Calculated properties

## Ba$_{6}$Ni$_{5}$O$_{15}$ (barium nickel oxide) (space group R32), neutral Ba vacancy (8-fold site), 26 atoms/cell
SOGGA results
net spin moment of the cell: 2 μB
largest spin moment on one atom: 0.995 μB

## ZnSiSb2 (space group I-42d), (110) surface, 12.8 Å film
r2SCAN+D4 results
electron affinity: 4.54 eV

## indium vanadate-III
DFT-PBEsol results
volume: 13.6 Å³ per atom
experiment: volume 13.53 Å³/atom (diffraction)

## intermetallic Ag$_{2}$Cu (space group P-3m1), neutral antisite Ag on the Cu sublattice (12-fold site), in the copper-rich limit, using a cell of 36 atoms
DFT-PBEsol results
defect formation energy: -0.23 eV

## Ca$_{2}$BeN$_{2}$ (calcium beryllium nitride) (space group I4/mmm), O atom occupying a N lattice site, 1 out of 10
mBJ results
remark: doubtful
net spin moment of the cell: 0.000 μB
largest spin moment on one atom: 0.000 μB

## Zn2Au10Ga9Sb9 (space group Cm), middle pair
DFT-PBEsol results
remark: doubtful: the reference from which the result counts may be unsound
interaction energy of the pair (negative for attraction): 0.000 eV

## NaZnAsO$_{4}$ (sodium zinc arsenate) (space group I-4)
DFT (r2SCAN) results
remark: doubtful
hole mass (harmonic mean over directions): 3.066 m_e

## Fr$_{2}$NaFeCl$_{6}$ (francium sodium iron chloride) (space group Fm-3m), (110) facet, 14.6 Å slab
DFT-PBEsol results
largest spin moment on one atom: 3.888 μB

## Po3Bi2 (space group R-3m)
PET-MAD-S 1.6+D3(BJ) (machine-learned potential) results
bulk modulus: 39 GPa

## V$_{3}$Te (vanadium telluride) (space group Pm-3n)
MS-B86bl results
density of states within about 0.4 eV of the Fermi level: 0.623 states/eV per atom

## intermetallic Ca$_{3}$Mg$_{4}$Y$_{2}$ (space group P-3m1), (11-20) facet, 11.0 Å slab
r2SCAN+SOC results
remark: doubtful: it includes the strain energy of another functional's geometry
surface energy: 0.76 J/m²

## intermetallic Y$_{3}$NiZn$_{2}$Al$_{3}$ (space group P-62m), neutral Y vacancy, 27 atoms/cell
WC results
density of states within about 0.4 eV of the Fermi level: 0.693 states/eV per atom

## Zn$_{3}$GaO$_{4}$ (zinc gallium oxide) (space group I-42m), Pb atom occupying a Ga lattice site, 1 out of 4
DFT-PBEsol results
substitution energy: 1.50 eV

## ScHfTe4 (space group P2/m), sheet, 1 layer
HSE12 results
density of states within about 0.2 eV of the Fermi level: 0.219 states/eV per atom

## intermetallic Rh$_{2}$CoNi$_{5}$Ag$_{4}$ (space group P1)
DFT-PBEsol results
calculated band gap: 0.00 eV

## ordered Cs$_{0.6}$Rb$_{0.4}$I (space group C2/m), (100) facet, 7.6 Å slab
mBEEF results
ionization potential: 5.12 eV